## SbAsO4 (I4_1/a)
DFT-HSE06 results
formation energy per atom: -1.15 eV/atom

## InAl3P2Sb2 (P-4m2)
LAK results
formation energy per atom: -0.37 eV/atom

## ScZrTi2P2 (I4mm)
MACE-MPA-0 (machine-learned potential) results
formation energy per atom: -1.16 eV/atom

## W2MoS5Se (Cm)
optB88-vdW results
remark: doubtful: it includes the strain energy of another functional's geometry
formation energy per atom: -0.93 eV/atom

## HfZr3SSe7 (P3m1)
r²SCAN+D3(BJ) results
formation energy per atom: -1.61 eV/atom

## LiNbS3 (Amm2)
DFT-HSE06 results
remark: doubtful: it includes the strain energy of another functional's geometry
formation energy per atom: -0.88 eV/atom

## CsYZnSe3 (cesium yttrium zinc selenide) (Cmcm)
DFT-PBEsol results
formation energy per atom: -1.43 eV/atom

## InGa3As4 (R3m)
PBEsol+D3(BJ) results
remark: doubtful: it includes the strain energy of another functional's geometry
formation energy per atom: -0.21 eV/atom

## ZnGePAs (I2_12_12_1)
PET-OMAD-S (machine-learned potential) results
formation energy per atom: -0.16 eV/atom

## Pt3SSe2Te3 (P3m1)
DFT (LDA) results
remark: doubtful: it includes the strain energy of another functional's geometry
formation energy per atom: -0.39 eV/atom

## Au2AgZn (P4/mmm)
WC results
formation energy per atom: -0.16 eV/atom

## CaZnTa2N2O4 (I-42m)
r²SCAN+D3(BJ) results
formation energy per atom: -2.13 eV/atom

## InGa5NP4As (R3)
MACE-MPA-0+D3(BJ) (machine-learned potential) results
formation energy per atom: -0.30 eV/atom

## PtAlF6 (platinum aluminum fluoride) (C2/m)
DFT-r2SCAN results
remark: doubtful: it includes the strain energy of another functional's geometry
formation energy per atom: -2.41 eV/atom

## In4PTe3 (Pm-3m)
SCAN results
formation energy per atom: -0.17 eV/atom

## HfRuPdGa (I-4m2)
DFT-HSE06 results
formation energy per atom: -0.83 eV/atom

## Ti2MoZn3 (P4/mmm)
DFT-PBEsol results
formation energy per atom: -0.11 eV/atom

## Ga3BP3As (Amm2)
PET-OMat-S (machine-learned potential) results
formation energy per atom: -0.24 eV/atom

## NiGaGe (nickel gallium germanide) (P4/nmm)
r²SCAN+rVV10 results
remark: doubtful: it includes the strain energy of another functional's geometry
formation energy per atom: -0.24 eV/atom

## CsRbPtH2 (cesium rubidium platinum hydride) (R3m)
DFT-r2SCAN results
formation energy per atom: -0.38 eV/atom

## CuSc2ZrO (copper scandium zirconium oxide) (P4/mmm)
MACE-MPA-0 (machine-learned potential) results
formation energy per atom: -1.25 eV/atom

## WGaS4 (tungsten gallium sulfide) (C2/m)
DFT-HSE06 results
formation energy per atom: -0.49 eV/atom

## intermetallic CoAu3 (R-3m)
PET-OMat-S (machine-learned potential) results
formation energy per atom: 0.15 eV/atom

## BaIn2Se2Te2 (Cccm)
DFT-r2SCAN results
formation energy per atom: -1.10 eV/atom

## Cs2KSc3Te6 (C2/m)
PET-MAD-S 1.6 (machine-learned potential) results
formation energy per atom: -1.50 eV/atom

## ScBiSe3 (scandium bismuth selenide) (P2_1/m)
PET-OMAD-S+D3(BJ) (machine-learned potential) results
formation energy per atom: -1.01 eV/atom

## PbTiO3 (lead titanium oxide) (P2_1/m)
DFT-r2SCAN results
formation energy per atom: -2.56 eV/atom
measured: PbTiO3 (P4mm): formation enthalpy = -1194 kJ/mol (298 K, Kubaschewski's thermochemical tables)

## MgLaYAl (F-43m)
DFT-r2SCAN results
formation energy per atom: -0.30 eV/atom

## NbSe4 (niobium selenide) (P4/mcc)
MACE-MPA-0 (machine-learned potential) results
formation energy per atom: -0.54 eV/atom

## intermetallic Ba2PtCu (R3m)
DFT-r2SCAN results
formation energy per atom: -0.49 eV/atom

## La5TiIn2N2 (lanthanum titanium indium nitride) (I4/mmm)
r²SCAN+SOC results
formation energy per atom: -0.95 eV/atom

## RbNiH (Cmcm)
DFT-r2SCAN results
formation energy per atom: 0.10 eV/atom